We ran GGA-PBEsol on CuCeOSe [P4/nmm] and found that its net spin moment is 0.25 μ_B/atom.
When FeAu [P4/nmm] is calculated with AM05, the net spin moment is 1.35 μ_B/atom.
When Ca2RuPtO6 [C2/m] is calculated with LDA (VWN), the net spin moment is 0.14 μ_B/atom.
We ran r²SCAN+rVV10 on GaMnGe [P4/nmm] (-2.4% axial strain in the [100] direction) and found that its net spin moment is 0.92 μ_B/atom. In experiments on unstrained GaMnGe (Cu2Sb type, P4/nmm), the saturation moment per atom is 0.553 μB.
We ran r²SCAN on GaNiFeMn [F4̄3m] (at a pressure of 5 GPa) and found that its net spin moment is 1.03 μ_B/atom. Measurements on GaNiFeMn (F-43m) at ambient pressure find a saturation moment per atom of 0.8625 μB (5 K, SQUID magnetometry).
We ran GGA-PBEsol on MnAu5 [P-62m] (at 3 GPa) and found that its net spin moment is 0.70 μ_B/atom.
We ran r²SCAN+rVV10 on Sn₃Co₆V₂Ti [Immm] (at a pressure of 8 GPa) and found that its net spin moment is 0.67 μ_B/atom.
When Ni2InF8 [C2/m] (on the lattice of Pd2InF8) is calculated with HSE, the net spin moment is 0.27 μ_B/atom.
When CoRhCaP₂ [I4̄m2] (sheared by +4.5% between the [110] and [001] axes) is calculated with HSE (remark: doubtful: the cells may differ in a second way, such as a distortion that only some of them made, so their differences needn't come from the stated change), the net spin moment is 0.32 μ_B/atom.
We ran PBEsol+SOC on NiVBaP₂ [I4̄m2] (under biaxial strain of +1.6% in the (110) plane) and found that its net spin moment is 0.19 μ_B/atom.
We ran r²SCAN on Sn₂RuMn₅Sc₄ [C2/m] and found that its net spin moment is 1.42 μ_B/atom.
We ran AM05 on Mn3GaN [Pm-3m] and found that its net spin moment is 1.71 μ_B/atom.
We ran optB88-vdW on Cu3Au-type Ni₃Mn (+1.6% biaxial (001) strain at constant perpendicular cell length) and found that its net spin moment is 1.21 μ_B/atom. Experimentally, unstrained Ni3Mn (Cu3Au type, Pm-3m) has a saturation moment per atom of 1.1 μB (0 K, ordered).
When TiNbO4 [I-4m2] is calculated with optB88-vdW+SOC, the net spin moment is 0.10 μ_B/atom.
We ran HISS on CoMn₂Si [F4̄3m] (keeping the Mn₂RuSi lattice) and found that its net spin moment is 2.34 μ_B/atom.
When MoN₂F₄ [P1̄] (+0.8% axial strain in the [100] direction) is calculated with HSE, the net spin moment is 0.29 μ_B/atom.